Simulation summary

DFT (r2SCAN) run on orthorhombic Ta-V-Al compound TaVAl₆ (space group Cmmm), +2% (010) biaxial strain finished: atomic volume = 15.6 Å³ per atom
EAM (force field) run on D03-ordered Fe₃Al, +1% (111) biaxial strain finished: atomic volume = 12.7 Å³ per atom
SevenNet-l3i5 (machine-learned potential) run on trigonal LaZrSbO₆ (space group P312) finished: atomic volume = 14.9 Å³ per atom
PET-OMat-S (machine-learned potential) run on hexagonal sodium niobium sulfide NaNbS₂ (space group P6̄m2), -1% (0001) biaxial strain finished: atomic volume = 18.0 Å³ per atom; vs experiment: unstrained NaNbS2 (P63/mmc): volume 17.81 Å³/atom (diffraction)